HSEsol gives Li₂BaTe₂ (space group P3̄m1, No. 164) a theoretical lowest direct bandgap of 3.24 eV, a ρ of 4.45 g/cc and an energy relative to competing phases of 15 meV per atom.
r2SCAN gives Cu₃O₂ (space group I4̄2d, No. 122) a largest local moment of 0.42 μ_B, a saturation magnetization of 0.00 T and a min(E_non-FM) − E_FM of -36 meV per magnetic atom.
When CuWO4 (P-1) is measured, the volume is 11.02 Å³/atom (diffraction). PBEsol gives triclinic CuWO4 (space group P-1) a volume of 11.1 Å^3/atom.
r²SCAN+rVV10 gives Ba2AgBSe4 (space group Fddd) a volume of 27.0 Å^3/atom.
r2SCAN gives Ta₂FePtSn₂ (space group P4̄m2, No. 115) a heat of formation of -0.30 eV per atom.
an optimally tuned hybrid with spin-orbit coupling gives potassium orthomolybdate (space group Fd3̄m, No. 227) a theoretical E_g of 7.65 eV.
r²SCAN+U predicts that Mg₂MnO₃ (space group P3̄m1, No. 164) has a largest local moment of 4.23 μ_B, a saturation magnetization of 0.00 T and a min(E_non-FM) − E_FM of -49 meV per magnetic atom.
r²SCAN+rVV10 predicts that double perovskite Cs₂TlAgCl₆ has a heat of formation of -1.55 eV per atom.
When LaFeO3 (Pnma) is measured, the volume is 12.11 Å³/atom (diffraction). r²SCAN+U gives LaFeO3 (space group P31c) a volume of 12.8 Å^3/atom.
In experiments on Li8Bi2PdO10 (C2/m), the volume is 10.37 Å³/atom (diffraction). r2SCAN predicts that Li₈Bi₂PdO₁₀ (space group C2/m, No. 12) has a volume of 10.3 Å^3/atom.
r2SCAN predicts that copper cobalt tin selenide (space group I4̄2m, No. 121) has a theoretical E_g of 0.38 eV.
r2SCAN gives Rb₂AuF₄ (space group C2/c, No. 15) a heat of formation of -2.14 eV per atom.
r²SCAN+rVV10 predicts that FeHf₄I₄ (space group Ibam, No. 72) has a theoretical E_g of 0.00 eV.
HSEsol gives CsTlLu₂Se₄ (space group P2/m, No. 10) a heat of formation of -1.69 eV per atom.
HSE06 gives Na₂TlBi (space group Fm3̄m, No. 225) a theoretical E_g of 0.31 eV.
r2SCAN gives RbAlF₃ (space group Fm3̄m, No. 225) a heat of formation of -3.02 eV per atom.
Experiment gives YI3 (R-3) a volume of 42.23 Å³/atom (293 K, diffraction). r²SCAN+D4 gives yttrium triiodide (space group R3̄, No. 148) a volume of 43.5 Å^3/atom.
Measurements on LiSrAlF6 (P-31c) find an optical gap of 10.4 eV (optical absorption edge). HSE06 predicts that colquiriite-type lithium strontium hexafluoroaluminate has a theoretical lowest direct bandgap of 9.79 eV.
DD-RSH-CAM with spin-orbit coupling gives Tl₂SiCl₆ (space group P3̄m1, No. 164) a theoretical energy by which the lowest direct gap exceeds the band gap with the DD-RSH-CAM functional of 0.61 eV.
r²SCAN+rVV10 predicts that ThIrBr (space group P3̄m1, No. 164) has a ρ of 10.03 g/cc, an energy relative to competing phases of 66 meV per atom and a cohesion energy of 6.47 eV per atom.
r2SCAN gives ScNi₂Sb (space group Fm3̄m, No. 225) a shear modulus of 38 GPa and a Young's modulus E of 104 GPa.
PBE predicts that TiNb2 (space group P4/mmm) has a ρ of 7.29 g/cc, an energy relative to competing phases of 50 meV per atom, a cohesion energy of 6.37 eV per atom and a total DOS at the Fermi energy of 1.85 per eV per atom.
HSE06 gives Ac₄N₂S₃ (space group C2/m, No. 12) a theoretical lowest direct bandgap of 2.32 eV.
r²SCAN+U gives Cs₂LiCeBr₆ elpasolite a shear modulus of 9 GPa and a Young's modulus E of 24 GPa.
In the lab, K2FeF5 (Pna21) shows an ordered moment of 3 μB (for Fe, neutron diffraction). r²SCAN+U gives K₂FeF₅ (space group P4/mmm, No. 123) a largest local moment of 4.04 μ_B, a saturation magnetization of 0.00 T and a min(E_non-FM) − E_FM of -55 meV per magnetic atom.
r2SCAN predicts that NaMn3O4 (space group Pm-3m) has a ρ of 5.09 g/cc, an energy relative to competing phases of 127 meV per atom, a cohesion energy of 4.63 eV per atom and a total DOS at the Fermi energy of 0.23 per eV per atom.
r2SCAN gives Co₃Se₂ (space group C2, No. 5) a heat of formation of 0.02 eV per atom.
r²SCAN+rVV10 predicts that NiSO₃·5H₂O (space group P1, No. 1) has a heat of formation of -1.10 eV per atom.
r2SCAN gives Cs2AgP7 (space group P1) a ρ of 2.61 g/cc, an energy relative to competing phases of 61 meV per atom and a cohesion energy of 3.13 eV per atom.
r2SCAN predicts that Si₃O₄Br₂Cl₂ (space group I4₁, No. 80) has a magnetic moment per atom of 0.00 μB per atom.
r2SCAN predicts that TiMoH₄ (space group R3̄m, No. 166) has a magnetic moment per atom of 0.00 μB per atom.
r2SCAN predicts that ordered Ba₀.₅Sr₀.₅ZnSn (space group P6̄m2, No. 187) has a theoretical E_g of 0.00 eV.